NaBa2Fe3O6 in Fmmm | PBE+U | net magnetic moment μ: 0.00 μB per atom
monoclinic potassium trifluorochromate(II), -2.4% biaxial strain in the (001) plane | PET-OMat-S (machine-learned potential) | mean atomic volume: 15.0 Å³ per atom [measured: unstrained KCrF3 (C2/m): volume 14.55 Å³/atom (diffraction)]
RuCoNiSi₆ in P3m1 | revPBE (remark: doubtful: it includes the strain energy of another functional's geometry) | ΔE_f: -0.31 eV/atom
RbFeBr₄ in P4/mmm | DFT-PBEsol | mass density: 3.750 g/cm^3 | average nearest-neighbour interatomic distance: 2.717 Å | cell parameter a: 4.994 Å | c-axis length: 8.185 Å | average first-shell bond length around the Br site: 2.490 Å
Cu₃AgBr₄ in P4̄3m | GFN1-xTB (tight binding) (remark: without LO-TO splitting) | highest Γ-point phonon frequency: 180 cm-1
Mg₃PCl₃ in Pm3̄m | DFT-PBE | electron effective mass: 0.35 m0
Sr2CdWS6 in I4/m | DFT (LDA) (remark: doubtful: it includes the strain energy of another functional's geometry) | ΔE_f: -1.12 eV/atom
AlGaO₃ in R32 | HSE06@PBE | calculated band-gap energy: 5.85 eV [measured: AlGaO3 (alloy, R-3c): band gap 6.45 eV (film, XPS energy-loss onset)]
tantalum(V) oxide (Ta₂O₅) in Pbam, -1.2% biaxial strain in the (010) plane | DFT (LDA) | cell parameter a: 5.571 Å | b-axis lattice constant: 11.79 Å | c-axis length: 3.491 Å | mass density: 6.403 g/cm^3 | average nearest-neighbour interatomic distance: 1.857 Å | d_min(Ta–first shell): 1.818 Å [measured: unstrained Ta2O5 (β, orthorhombic): density 8.18 g/cm³]
CsPbI3 in Pm-3m | PET-OMat-S (machine-learned potential) | Voigt–Reuss–Hill shear modulus: 6.51 GPa | VRH Young's modulus: 17.09 GPa | stiffness matrix element C11: 35.13 GPa | stiffness matrix element C12: 5.11 GPa | stiffness matrix element C44: 3.43 GPa | Poisson's ratio (Hill): 0.312
BiAl3O6 in R3 | LAK | harmonic mean of the directional hole effective masses: 1.924 m0
manganese dichloride (MnCl₂) in P3̄m1 | rev-vdW-DF2 (remark: not the ground state) | softest optical mode frequency at q = 0 (negative if unstable): 138.8 cm-1
carborundum (SiC) in P6̄m2, started as P-6m2 | GFN1-xTB (tight binding) | K_0: 79 GPa [measured: SiC (3C, F-43m): bulk modulus 218 GPa (XRD)]
ZrW5N6 in P-31m | DFT-r2SCAN | electronic density of states near the Fermi level (within about 0.4 eV): 0.421 states/eV per atom
Pb₆OTe₅ in C2/m, +2.4% biaxial strain in the (001) plane | DFT-PBE | cell parameter a: 24.07 Å | b-axis lattice constant: 4.664 Å | c-axis length: 7.721 Å | mass density: 7.655 g/cm^3 | average nearest-neighbour interatomic distance: 2.922 Å | d_min(O–first shell): 2.231 Å
Rb₂Mg₂SbBi in P4mm | DFT-PBE | ΔE_f: -0.53 eV/atom